Simulation summary

A nanosheet of InGaSTe was studied in PBE+D3(BJ), where its calculated energy gap equals 1.56 eV.
Within PBE+D3(BJ), a nanosheet of indium(III) telluride (180°-twisted bilayer, Te-on-Te stacking) is found to have a calculated energy gap of 0.00 eV.
AlGaPAs (space group P3m1) (3 + 3 superlattice) was studied in HSE06@PBE, where its calculated energy gap equals 1.92 eV.
Within GFN1-xTB (tight binding), NbWS4 (space group P-6m2) is found to have a calculated energy gap of 0.00 eV.
Within HSE06 hybrid DFT, Pb4MnFeSe4Te2 (space group P3m1) (SL with (m, n) = (1, 1)) is found to have a calculated energy gap of 0.00 eV.
BaSrHf2O6 (space group Fm-3m) was studied in PBE0@PBE, where its calculated energy gap equals 6.16 eV.
Within HSE06 hybrid DFT, SnPbSi2Ge4 (space group P3m1) (SL with (m, n) = (1, 1)) is found to have a calculated energy gap of 0.00 eV.
Within PBE0@PBE, LaYO3 (space group P3m1) (1 + 1 superlattice) is found to have a calculated energy gap of 6.67 eV.
A15 Nb3Ga (space group Pm-3n) was studied in GGA-PBE, where its calculated energy gap equals 0.00 eV. In the lab, it shows a band gap of 0 eV (a metal, no gap).
Within rev-vdW-DF2, a nanosheet of GeSb2Se4 (remark: doubtful: the gap is so narrow that the bands may be crossed or inverted) is found to have a calculated energy gap of 0.07 eV.
Mo2SSe2Te (space group Pm) was studied in DFT-LDA, where its calculated energy gap equals 0.59 eV.
Within MS2, Nb2PSbS2 (space group Cm) is found to have a calculated energy gap of 0.00 eV.
A sheet of Bi2Te3 (two layers, turned 180°, Te over Te) was studied in HSEsol, where its calculated energy gap equals 1.17 eV.
A nanosheet of molybdenum ditelluride (bilayer, parallel stacking, Te over Te) was studied in HSE06@PBE (remark: doubtful: the step to a band edge, which was taken from another method's bands, may not hold here), where its calculated energy gap equals 1.43 eV.
Within rSCAN, Ga6P5As (space group Cm) is found to have a calculated energy gap of 1.80 eV.
Within GGA-PBE, Fe2Co2PdPtNi2 (space group R3m) (SL with (m, n) = (2, 2)) is found to have a calculated energy gap of 0.00 eV.
Mn2S2TeSe (space group Pm) (SL with (m, n) = (1, 1)) was studied in HSE06 hybrid DFT, where its calculated energy gap equals 0.00 eV.
Cs2CdPbF6 (space group R-3m) (SL with (m, n) = (2, 2)) was studied in PBE0@PBE, where its calculated energy gap equals 5.22 eV.
Within DFT-LDA, a nanosheet of magnesium iodide (bilayer, parallel stacking, I over I) is found to have a calculated energy gap of 3.39 eV.
Within LAK, AuAgSn2 (space group Pmma) is found to have a calculated energy gap of 0.00 eV.
A sheet of WS2 was studied in DFT-LDA, where its calculated energy gap equals 1.90 eV.
Pb2SeS (space group P4/mmm) (1 + 1 superlattice) was studied in GGA-PBE, where its calculated energy gap equals 0.37 eV. Experiment gives PbS0.5Se0.5 (alloy, Fm-3m) a band gap of 0.33 eV (300 K).
A nanosheet of indium monosulfide (parallel-stacked bilayer, S on top of In) was studied in revPBE+D3(BJ), where its calculated energy gap equals 1.42 eV.
ZrTiN (space group Pmn2_1) was studied in GGA-PBEsol, where its calculated energy gap equals 0.00 eV.